First-principles data

We ran DFT (PBEsol) on Sn2CuAg5 (space group Pmm2, #25) (+3% (001) biaxial strain) and found that its longest distance from Ag to its first shell of neighbours is 3.110 Å and its strain normal to the (001) plane is -3.117 %.
We ran PET-OMat-S (machine-learned potential) on wurtzite magnesium sulphide and found that its shear modulus (Hill average) is 17.73 GPa, its Young's modulus (Hill average) is 48.03 GPa, its elastic constant C11 is 80.32 GPa, its elastic constant C12 is 45.24 GPa, its elastic constant C13 is 42.63 GPa and its elastic constant C33 is 73.77 GPa.
When Cu2CoSnS4 (space group Fmm2) is calculated with DFT (PBEsol), the volume is 18.7 Å³/atom. In the lab, Cu2CoSnS4 (I-42m) shows a volume of 19.63 Å³/atom (diffraction).
When Sr2ZrPbO6 (space group P4/mmm) is calculated with DFT-LDA, the shear modulus (Hill average) is 79.80 GPa, the Young's modulus (Hill average) is 205.0 GPa, the elastic constant C11 is 261.8 GPa, the elastic constant C12 is 136.8 GPa and the elastic constant C13 is 78.52 GPa.
When gamma-TiAl (space group P4/mmm) is calculated with PET-OMAD-S (machine-learned potential), the formation energy is -0.41 eV/atom. As measured, it has a formation enthalpy of -72.7 kJ/mol.
When Cd4SSe2Te (space group P3m1, #156) is calculated with PET-OMAD-S (machine-learned potential), the formation energy is -0.51 eV/atom.
When Sn2NiCu3Ag2 (space group R3m, #160) (under 3 GPa) is calculated with DFT (PBE), the volume is 15.7 Å³/atom.
When ordered Ge0.625Si0.375 (space group P3m1, #156) (+1% (0001) biaxial strain) is calculated with DFT (PBE), the lowest optical phonon at the zone centre (negative if imaginary) is 56.27 cm⁻¹.
We ran PBE0 on GeSi4C5 (space group I-4m2) (on the lattice of SnSi4C5) and found that its computed band gap is 2.93 eV.
We ran r2SCAN meta-GGA on Zn2SeTe (space group R3m) and found that its lowest optical phonon at the zone centre (negative if imaginary) is 49.00 cm⁻¹.
We ran PET-OMat-S+D3(BJ) (machine-learned potential) on Cu3SbS3 (space group R3c) (remark: without LO-TO splitting) and found that its highest zone-center phonon is 370 cm-1.
We ran DFT (PBEsol) on AgYCs2Cl6 (space group P4/mmm, #123) (P4/mmm atomic arrangement with 67% mixed pairs) and found that its volume is 29.7 Å³/atom.
We ran DFT (PBEsol) on AgCs3O (space group P63/mmc, #194) (-1% (10-10) biaxial strain) and found that its lowest optical phonon at the zone centre (negative if imaginary) is 21.35 cm⁻¹, its mean electronic relative permittivity is 5.536 and its long-wavelength refractive index (mean over directions) is 2.353.
When TiPbSr2O6 (space group Fm-3m, #225) is calculated with DFT-LDA, the computed band gap is 1.99 eV.
When Zn2CdO3 (space group Cm, #8) (+3.6% (001) biaxial strain) is calculated with HSE06@PBE, the computed smallest direct gap is 1.439 eV.
We ran PET-OMat-S (machine-learned potential) on NiPtSi2 (space group Pmn21, #31) (+1.2% [100] uniaxial strain) and found that its volume is 13.9 Å³/atom.
When Al7CuCo4Rh2 (space group Amm2, #38) is calculated with MACE-MPA-0 (machine-learned potential), the formation energy is -0.68 eV/atom.
We ran r2SCAN meta-GGA on CsAgF3 (space group I4/mcm) (-3.6% biaxial strain in the (100) plane) and found that its volume is 16.9 Å³/atom. Measurements on unstrained CsAgF3 (I4/mcm) find a volume of 17.94 Å³/atom (diffraction).
When Ti8CN3 (space group P2/m, #10) is calculated with PET-MAD-S 1.6 (machine-learned potential), the shear modulus (Hill average) is 120.5 GPa, the Young's modulus (Hill average) is 300.0 GPa, the Poisson's ratio (Hill average) is 0.245, the longitudinal speed of sound in a polycrystal is 8.582 km/s, the transverse speed of sound in a polycrystal is 4.990 km/s and the elastic Debye temperature is 710.4 K.
We ran TPSS on MnRhCd2 (space group Fm-3m) and found that its magnetic moment is 1.01 μB/atom.
We ran Stillinger-Weber (force field) on ordered HgSe0.5Te0.5 (space group R3m, #160) and found that its shear modulus (Hill average) is 16.06 GPa, its Young's modulus (Hill average) is 43.19 GPa, its elastic constant C11 is 69.68 GPa, its elastic constant C12 is 35.92 GPa, its elastic constant C13 is 33.34 GPa and its elastic constant C33 is 72.72 GPa.
We ran DFT (PBE) on InAuSeTe (space group P3m1, #156) (under 8 GPa) and found that its lattice constant a is 4.304 Å, its lattice constant c is 6.864 Å, its density is 7.816 g/cm³, its mean distance to the nearest neighbour is 2.582 Å, its shortest distance from Te to its first shell of neighbours is 2.811 Å and its longest distance from Te to its first shell of neighbours is 2.846 Å.
When Ge2Sb2S5 (space group P-3m1, #164) is calculated with rev-vdW-DF2, the volume is 22.3 Å³/atom.
When Bi2O2Se (bismuth oxyselenide) (space group I4/mmm, #139) (under 4.5 GPa) is calculated with GW (G₀W₀@PBE), the computed smallest direct gap is 2.099 eV.